Pd2AuIn (#123); AM05; V/N 16.2 Å³ per atom
carbon disulphide (#205); rev-vdW-DF2; V/N 26.0 Å³ per atom
RhRu7 (#225); PBEsol; V/N 13.4 Å³ per atom
Hf2Ge (#140), +1.6% biaxial strain parallel to (110); PBEsol; V/N 19.2 Å³ per atom
Y3AlTe6 (#148), at 1 GPa; HSE06; V/N 31.5 Å³ per atom
In3GaAsSb3 (#160), -1.6% biaxial strain parallel to (10-10); BEEF-vdW; V/N 33.2 Å³ per atom
Li4CuBr5 (#160), uniaxial strain ε = -1% along [11-20]; PET-MAD-S 1.6 (machine-learned potential); V/N 24.2 Å³ per atom
In4Al2Sb3As3 (#115), -1.2% biaxial strain parallel to (001); r2SCAN; V/N 29.4 Å³ per atom
BaSrNi6 (#166), at 2 GPa; PET-OMat-S (machine-learned potential); V/N 18.4 Å³ per atom
Sr2NiF6 (#164); PET-OMat-S (machine-learned potential); V/N 13.2 Å³ per atom
cobaltic oxide (#206); OFR2; V/N 8.6 Å³ per atom
Ca5MgTe5S (#8); PBEsol; V/N 28.9 Å³ per atom
In3Ga4P3Sb4 (#160); BEEF-vdW; V/N 29.1 Å³ per atom
MgHg4STe4 (#44); r2SCAN; V/N 32.8 Å³ per atom
SNF (#114), at 2 GPa; r²SCAN+D3(BJ); V/N 12.9 Å³ per atom
V3Pd2Pt (#123), uniaxial strain ε = +0.8% along [110]; PBEsol; V/N 13.7 Å³ per atom
Ni4AgSe8 (F-43m); PET-OMAD-S (machine-learned potential); V/N 19.6 Å³ per atom
InScPt2Ga2 (#164), at 5 GPa; PBEsol; V/N 16.3 Å³ per atom
Ca8Pd5AuZn2 (#42), ordered Fmm2 structure with 17% unlike-atom pairs; SevenNet-l3i5 (machine-learned potential); V/N 24.8 Å³ per atom
ScGe2 (C2/m); r2SCAN; V/N 20.2 Å³ per atom
MgZn7O8 (#8), +1.6% biaxial strain parallel to (100); PET-OMAD-S+D3(BJ) (machine-learned potential); V/N 11.7 Å³ per atom
C7H8Cl2O4 (#5); rVV10; V/N 11.0 Å³ per atom [expt.: volume = 11.42 Å³/atom (100 K, diffraction)]
MoAgCl6 (#148); r2SCAN; V/N 23.8 Å³ per atom
V2WSiGe5 (P1), -1.2% uniaxial strain along [010]; PET-MAD-S 1.6 (machine-learned potential); V/N 14.1 Å³ per atom
Li4Nb4SO7 (#8), +0.75% biaxial strain parallel to (001); CHGNet 0.3.0 (machine-learned potential); V/N 11.0 Å³ per atom
Nb3CrAl2B2 (#156); r2SCAN; V/N 14.3 Å³ per atom
TiAlMo12 (#10); r2SCAN; V/N 15.6 Å³ per atom
Rb2K2AgAuP2 (Pm), +0.75% biaxial strain in the (010) plane; HSE06; V/N 30.4 Å³ per atom
barium tin oxide (#148), at 10 GPa; PBEsol; V/N 14.7 Å³ per atom [expt.: BaSnO3 (Pm-3m) at ambient pressure: volume = 13.87 Å³/atom (diffraction)]
W2MoSe6 (#187), +1.5% biaxial strain parallel to (0001); GFN1-xTB (tight binding) (remark: doubtful: it relaxed to a cell whose proportions differ from the given one's by over 8%); V/N 20.2 Å³ per atom
Mg2SnSiN4 (#121), uniaxial strain ε = +0.5% along [001]; HSE06; V/N 12.0 Å³ per atom
LaCuGe (#194); r2SCAN; V/N 22.0 Å³ per atom